DFT results

Hf2CP [P63/mmc] by DFT-r2SCAN -> average volume per atom 15.2 Å3/atom
Sr2CuIn3 intermetallic [Cm] by r2SCAN+rVV10 -> average volume per atom 27.0 Å3/atom
low-temperature Mn4Al11, non-spin-polarized by DFT-r2SCAN -> average volume per atom 13.7 Å3/atom; vs observed: Mn4Al11 (P-1): volume = 14.45 Å³/atom (diffraction)
L12 Pt3Al by DFT-r2SCAN -> average volume per atom 14.7 Å3/atom
cerium copper germanide (Ce2CuGe) [Pmn21] by DFT-r2SCAN -> average volume per atom 24.9 Å3/atom
rhenium phosphide (ReP3) [Pnma] by DFT-r2SCAN -> average volume per atom 15.5 Å3/atom
lanthanum aluminum selenide (La9Al5Se21) [R3] by DFT-HSE06 -> average volume per atom 26.5 Å3/atom
Ti(CO3)2 [P21/c] by r2SCANh -> average volume per atom 11.6 Å3/atom
K2NiF4-type Ca2SiO4 by r2SCAN+U -> average volume per atom 10.6 Å3/atom; vs observed: Ca2SiO4 (P21/c): volume = 12.37 Å³/atom (diffraction)
bismuth scandium niobium oxide (Bi15ScNb16O64) [P1] by DFT-r2SCAN -> average volume per atom 13.6 Å3/atom
scandium tin telluride (Sc3SnTe2) [Immm] by r2SCAN+rVV10 -> average volume per atom 25.3 Å3/atom
TbB3O6 [Pbcn] by DFT-r2SCAN -> average volume per atom 9.8 Å3/atom; vs observed: TbB3O6 (C2/c): volume = 9.72 Å³/atom (293 K, diffraction)
GdSiI [P-3m1] by r2SCAN+rVV10 -> average volume per atom 27.8 Å3/atom
RhGa3 intermetallic [P42/mnm] by DFT-r2SCAN -> average volume per atom 17.3 Å3/atom; vs observed: RhGa3 (Cmc21): volume = 15.56 Å³/atom (diffraction)
Ca4Cu3Al intermetallic [Pmm2] by DFT-r2SCAN -> average volume per atom 24.9 Å3/atom
zinc titanium tin oxide (Zn15Ti16SnO48) [R3] by r2SCANh -> average volume per atom 10.3 Å3/atom
yttrium tin carbide (Y4Sn2C) [I4/mmm] by DFT-r2SCAN -> average volume per atom 26.1 Å3/atom
tantalum osmium silicide (TaOsSi) [P-62m] by DFT-r2SCAN -> average volume per atom 14.8 Å3/atom
hexagonal SrMnO3 [P63/mmc] by r2SCAN+U+rVV10 -> average volume per atom 11.5 Å3/atom; vs observed: volume = 11.64 Å³/atom (diffraction)
cryolite-type K3YF6 [P21/c] by DFT-r2SCAN -> average volume per atom 18.5 Å3/atom
scandium indium nitride (ScInN2) [Pmc21] by DFT-r2SCAN -> average volume per atom 14.9 Å3/atom
Li8Mg48Sc7GaO64 [I4/mmm] by DFT-r2SCAN -> average volume per atom 9.3 Å3/atom
In8(BF6)(AsF6)7 [R-3] by DFT-r2SCAN -> average volume per atom 14.5 Å3/atom
As4S3 [R-3m] by r2SCAN+rVV10 -> average volume per atom 21.6 Å3/atom; vs observed: As4S3 (Pnma): volume = 26.28 Å³/atom (diffraction)
praseodymium copper germanide (PrCuGe2) [Cmcm] by DFT-r2SCAN -> average volume per atom 19.6 Å3/atom
UB12 [Fm-3m] by r2SCAN+rVV10 -> average volume per atom 7.9 Å3/atom; vs observed: volume = 8.01 Å³/atom (diffraction)
Ti48PS24 [P2/m], non-spin-polarized by DFT-r2SCAN -> average volume per atom 14.7 Å3/atom
scandium gallium telluride (Sc2GaTe) [Cmcm] by DFT-PBEsol -> average volume per atom 21.7 Å3/atom
Cr2Si2O7 [C2/m] by DFT-r2SCAN -> average volume per atom 10.4 Å3/atom
La3NiIr2 intermetallic [Pnma] by DFT-r2SCAN -> average volume per atom 24.0 Å3/atom
Pb2PtO6 [P42/mnm] by DFT-r2SCAN -> average volume per atom 13.0 Å3/atom
Sc2Fe3Ir [R-3m] by DFT-r2SCAN -> average volume per atom 15.3 Å3/atom